Simulation summary

Within SevenNet-l3i5 (machine-learned potential), AlInTe2 (No. 166) is found to have a V/N of 29 Å³/atom.
Within SCAN, AgIn (P3m1) (-0.8% uniaxial strain along [0001]) is found to have a V/N of 21 Å³/atom.
Within DFT-PBE, NiCo2Si6 (No. 139) (+0.8% biaxial strain in the (110) plane) is found to have a V/N of 13 Å³/atom.
GaPd2La2As (No. 44) was studied in optB88-vdW, where its V/N equals 24 Å³/atom.
Within DFT-PBE, SnZrHf2Se8 (No. 160) is found to have a V/N of 25 Å³/atom.
Experiment gives LaAs (Fm-3m) at ambient pressure a volume of 28.72 Å³/atom (diffraction). Within DFT (LDA), LaAs (F-43m) (at 1 GPa) is found to have a V/N of 36 Å³/atom.
NbTiSi2 (No. 47) (+1.5% uniaxial strain along [010]) was studied in DFT (LDA), where its V/N equals 15 Å³/atom.
Within DFT-r2SCAN, ZnCd3SeTe3 (No. 160) (at 1.5 GPa) is found to have a V/N of 31 Å³/atom.